DFT results

| compound | symmetry | case | functional | average volume per atom [Å3/atom] | experiment |
|---|---|---|---|---|---|
| PbVCSn | P3m1, No. 156 | - | PET-OMat-S (machine-learned potential) | 21 | - |
| Sc2CaTiO6 | R3, No. 146 | - | DFT-PBE | 12 | - |
| In6NAs5 | P3m1 | - | MACE-MPA-0 (machine-learned potential) | 27 | - |
| GePSe3 | P2_1/c, No. 14 | - | vdW-DF2 | 28 | - |
| Li2VO3 | Cc, No. 9 | - | DFT-PBE | 8 | - |
| SrHI | P4/nmm | - | PBE+D3(BJ) | 25 | volume = 26.91 Å³/atom (diffraction) |
| BiInSe2Te | R3m | - | PBE+D3(BJ) | 28 | - |
| LiS | P-62m, No. 189 | - | SCAN | 17 | - |
| OsIrS4 | P2/m, No. 10 | pressure: 0.5 GPa | rVV10 | 18 | - |
| GaAl5Sb3As3 | Pm, No. 6 | uniaxial strain ε = +1% along [001] | DFT-PBEsol | 26 | - |
| W2MoO9 | P-3m1, No. 164 | (0001) in-plane biaxial strain of +3.6% | DFT-PBE | 14 | - |
| Er3Ni3Sb4 | I-43d, No. 220 | - | DFT-PBE | 21 | - |
| CaCdO2 | P4/mmm, No. 123 | - | rSCAN | 13 | - |
| Pd2Ag7Cu3Sn4 | Pm, No. 6 | uniaxial strain ε = -3.6% along [001] | PET-OMat-S (machine-learned potential) | 18 | - |
| NiAs-type PtPb | - | - | SevenNet-0 (machine-learned potential) | 23 | volume = 21.49 Å³/atom (diffraction) |
| EuBi3 | P4/mmm, No. 123 | - | SevenNet-l3i5 (machine-learned potential) | 32 | - |